DFT results

When HgCd3ZnTe5 [R3m] is calculated with DFT-PBEsol, the formation energy is -0.3 eV/atom.

We ran DFT-r2SCAN on H6 K2 O6 Pb1 [R3̄] and found that its lattice constant a is 6.647 Å, its lattice constant c is 12.82 Å, its density is 3.935 g/cm³ and its mean distance to the nearest neighbour is 1.295 Å. When it is measured, a = 6.625, c = 12.998 Å (single crystal, single-crystal X-ray diffraction).

We ran DFT-r2SCAN on Mg2NiN2 [C2/m] (+3% biaxial strain in the (001) plane) and found that its volume is 13 Å³/atom.

When LaO (lanthanum monoxide) [I4̄3m] is calculated with DFT (LDA), the density of states within about 0.2 eV of the Fermi level is 0.668 states/eV per atom.